GGA-PBEsol run on Ca2TiVO6 (space group P4/mmm, No. 123), at 3 GPa (remark: doubtful) finished: net magnetic moment μ = 0.05 μB per atom
PBE+U run on Sr4WCr3O12 (space group P4/mmm, No. 123) finished: net magnetic moment μ = 0.10 μB per atom
GGA-PBE run on CaCoNiAs2 (space group I-4m2, No. 119), +2% biaxial strain in the (110) plane finished: net magnetic moment μ = 0.19 μB per atom
WC run on Heusler MnCo2Si (space group Fm-3m), at 2.5 GPa finished: net magnetic moment μ = 1.25 μB per atom [observed: MnCo2Si (L2_1 full Heusler, Fm-3m) at ambient pressure: saturation moment per atom = 1.268 μB (4 K, neutron diffraction)]
mBJ run on NaCrSSe (space group R3m) finished: net magnetic moment μ = 0.75 μB per atom
GGA-PBE run on Pb4MnS2Te3 (space group C2/m), +3% biaxial strain in the (001) plane, other dimensions held finished: net magnetic moment μ = 0.50 μB per atom
GGA-PBE run on Ca3Mn2Zn2As4 (space group C2/m, No. 12) finished: net magnetic moment μ = 0.00 μB per atom
GGA-PBEsol run on Li2NiTiS4 (space group P2/m, No. 10) finished: net magnetic moment μ = 0.05 μB per atom
GGA-PBE run on CoNi2AgAl4 (space group Pmmm, No. 47) finished: net magnetic moment μ = 0.08 μB per atom
GGA-PBEsol run on hexagonal CrTe (remark: not the ground state) finished: net magnetic moment μ = 0.00 μB per atom [observed: saturation moment per atom = 1.2 μB]
optB86b-vdW run on Ca2Ti2MnO8 (space group C2/m, No. 12) finished: net magnetic moment μ = 0.23 μB per atom
GGA-PBE run on LaTiAl2O6 (space group R32), at 7.5 GPa finished: net magnetic moment μ = 0.10 μB per atom
LAK run on FeCoB (space group Cm) finished: net magnetic moment μ = 1.28 μB per atom
GGA-PBE run on LiVF4 (space group I41md, No. 109) finished: net magnetic moment μ = 0.33 μB per atom
r²SCAN run on La2Ru3Fe3Si4 (space group P2/m, No. 10), -1.5% uniaxial strain along [010], other dimensions held finished: net magnetic moment μ = 0.42 μB per atom
GGA-PBEsol run on KFeF3 (space group P4/mmm), +1.5% shear strain between [001] and [110] finished: net magnetic moment μ = 0.00 μB per atom